First-principles data

Crystal; Space group; Case; Method; Result; experiment
cubic RuTi2Zn; Fm-3m, cubic; -; r²SCAN; average volume per atom 15 A^3/atom; -
BaBeSi; P63/mmc; -; r²SCAN; "crystal density 3.96 g/cm³; energy above the lowest-energy combination of other phases 128 meV/atom; atomization energy per atom 3.73 eV atom⁻¹; density of states at the Fermi level 0.31 per eV per atom"; -
monoclinic FeNiO5V; C2/c, monoclinic; -; r2SCAN+U; calculated bandgap energy 2.1 eV; -
CsAlGe2O6; I41/a; -; r2SCAN+rVV10; average volume per atom 17 A^3/atom; -
NaPdCrF6; R3; -; r2SCAN+U; "crystal density 4.02 g/cm³; energy above the lowest-energy combination of other phases 42 meV/atom"; -
orthorhombic Mn2O5Sr2; Pbam, orthorhombic; -; r2SCAN+U+rVV10; "largest local moment 3.17 μB; saturation magnetization 0.00 T; E(lowest non-FM order) − E(FM) -52 meV per magnetic atom"; ordered moment 3.44 μB (for Mn, 20 K, neutron powder diffraction)
hexagonal B2Os3Th; P6/mmm, hexagonal; compare: mixture; BEEF-vdW; "DFT formation energy E_form (BEEF-vdW) -0.371 eV atom⁻¹; BEEF-vdW ensemble standard deviation of the formation energy 0.029 eV atom⁻¹; ensemble spread of the energy of decomposition into competing phases 86 meV/atom; proportion of ensemble members predicting it to be more stable than the competing-phase mixture 31 %"; -
hexagonal Pa2U; P63/mmc, hexagonal; -; GGA-PBE; magnetic moment per atom 0.0 μB per atom; -
trigonal AsH6LiO6; P3, trigonal; gap: HSE06, wavelength: 589, thickness: 500; an independent-particle absorption spectrum (r2SCAN+rVV10, shifted to HSE06's gap); "calculated offset of the absorption edge above Eg 0.47 eV; polarization anisotropy of the absorption onset 0.14 eV; linear absorption coefficient at a wavelength of 589 nm 0.00 per μm; theoretical maximum solar cell efficiency for a film 500 nm thick 0.0 %; n(589 nm) 1.67; Δn(589 nm) 0.025"; -
orthorhombic magnesium aluminate (MgAl2O4); Cmcm, orthorhombic; -; r²SCAN; "shear elastic modulus 134.3 GPa; E 334 GPa"; MgAl2O4 (spinel, Fd-3m): shear modulus 108 GPa (single crystal, 298 K, Hill average from single-crystal elastic constants), Young's modulus 275 GPa (ceramic, 298 K, grain size 50-200 um)
rhombohedral silver indium sulfide (AgInS2); R-3m, rhombohedral; -; r2SCAN+rVV10; enthalpy of formation -0.6 eV atom⁻¹; -
monoclinic CoCuS4; P21/c, monoclinic; -; GGA-PBE; "largest local moment 0.40 μB; saturation magnetization 0.05 T; spin polarization ratio at the Fermi energy (absolute value) 53 %; E(lowest non-FM order) − E(FM) 4 meV per magnetic atom"; -
trigonal H3La2Se; P-3m1, trigonal; compare: mixture; PBE against the same mixture; PBE energy relative to the mixture of competing phases 53 meV/atom; -
monoclinic OSe3Zr2; P21/m, monoclinic; -; r2SCAN+rVV10; magnetic moment per atom 0.0 μB per atom; -
RbAlGe3O8; P-1; -; r2SCAN+rVV10; average volume per atom 13 A^3/atom; -
Lu2MnFeO6; P21/c; -; r2SCAN+U; average volume per atom 11 A^3/atom; -